Computed values

Mg2VRh5B2 in P4/mbm, double counting: fixed, bands: r2scan, kelvin: 600 by r²SCAN+DMFT at 600 K with a fixed double counting, paramagnetic → PM-state E$_{gap}$ (DMFT) 0.0 eV, m*/m$_{band}$ (DMFT) 1.32, γ$_{DMFT}$ per f.u. 14.0 mJ/(mol K²), maximum persistent local moment μ$_{loc}$ (one Cartesian component, paramagnetic DMFT) 0.43 μ_B, largest DMFT instantaneous local moment m$_{inst}$ along the spin quantisation axis 1.80 μ_B
MnO$_2$ in I4/m by r²SCAN+U → largest altermagnetic band splitting 0.30 eV, avg. altermagnetic splitting ΔE$_{avg}$ 0.056 eV, energy of the lowest non-altermagnetic order relative to the lowest altermagnetic order 8.9 meV per magnetic atom
OsKCs$_2$O$_6$ in Pmn2$_1$ by HSE06 → calculated minimum vertical gap between the valence and conduction bands 2.87 eV
Hf3O4H4 in I4/mmm by r2SCAN → volume 8.6 Å3/atom
Cu$_2$KCl$_4$F in P$\bar{1}$ by r2SCAN → volume 22.4 Å3/atom
Mg$_6$La$_3$Sb$_7$O$_{28}$(001) surface in P$\bar{1}$ by r2SCAN → specific surface energy 1.24 J/m2
LuScVFe3 in Cmc21, (130) surface by r2SCAN → specific surface energy 1.94 J/m2
Ag2CuSbO4 in P-1 by r²SCAN+rVV10 → density 7.13 g/cm3, E$_{hull}$ (compound itself excluded from the hull) 110 meV per atom, E$_{coh}$ per atom 3.92 eV per atom, electronic density of states at the Fermi level N(E$_F$) 0.17 per eV per atom
Mo$_2$SnBa$_2$N$_4$ in Immm by r2SCAN → volume 25.0 Å3/atom
Ni$_2$Hf$_3$Si$_3$ in Cmcm by r2SCAN → volume 15.1 Å3/atom [measured: volume 15.35 Å³/atom (diffraction)]
La2VO5 in P-1 by r²SCAN+U → total magnetic moment per atom 0.00 μB per atom
WZnN$_2$ in P6$_3$mc by r2SCAN → volume 10.6 Å3/atom